At the HSE06+D3 level, Mg2Al2Te2Se3 (space group P-3m1) shows a B (HSE06) of 42.1 GPa, an elastic shear modulus μ at the HSE06 level of 24 GPa and a Young's modulus calculated with HSE06 of 60 GPa.
At the HSE06 hybrid DFT level, Ba2Ca(BO3)2 (space group C2/m) shows a computed energy gap of 5.90 eV.
According to r2SCAN meta-GGA, Ta3AlC (3 1 0) (space group Pm-3m) (remark: perhaps lowered by a distortion) has a surface energy of 1.92 J/m^2.
According to derived from diffusion Monte Carlo on cohesion (with LDA's fixed nodes) and from the RPA on formation and cohesion (on r²SCAN's orbitals), PH4Br (space group P4/nmm) has a RPA underestimate of E_coh of 0.09 eV atom⁻¹.
According to r²SCAN+rVV10, NaAcS2 (space group I41/amd) has a mass density of 4.79 g/cm^3, a ΔE vs. competing phases of -12 meV/atom and a cohesive energy of 4.89 eV atom⁻¹.
According to r²SCAN+U, FeCrTeO6 (space group P4_2nm) has an atomic volume of 10.6 Å3/atom.
At the r2SCAN meta-GGA level, ScCoGe3 (1 1 0) (space group Cmmm) (ISPIN = 1) shows a WF of 4.65 eV.
At the r2SCAN meta-GGA level, the (10-10) facet of xifengite (Fe5Si3) shows a WF of 4.88 eV.
According to r²SCAN+DMFT at 600 K with a fixed double counting, paramagnetic, Fe5AlSi4 (space group P2_12_12_1) (double counting: fixed, bands: r2scan, kelvin: 600) has a band gap of the paramagnetic state from DMFT of 0.0 eV, a DMFT quasiparticle mass enhancement m*/m_b of 1.41, a DMFT-calculated electronic heat capacity coefficient per f.u. of 27.3 mJ/(mol K²), a largest long-time local moment (z component, paramagnetic DMFT) of 0.28 μB and a largest single-axis instantaneous local moment from dynamical mean-field theory of 1.62 μB.
According to r2SCAN meta-GGA, Li2LaTa2O7 (space group I4/mmm) has an atomic volume of 12.0 Å3/atom. Experimentally, it has a volume of 12.25 Å³/atom (diffraction).
At the r²SCAN+rVV10 level, PF5 (11-20) (space group P6_3/mmc) shows a surface energy of 0.11 J/m^2.
According to HSE06 hybrid DFT, V2OF5 (space group P1) has a computed energy gap of 2.94 eV.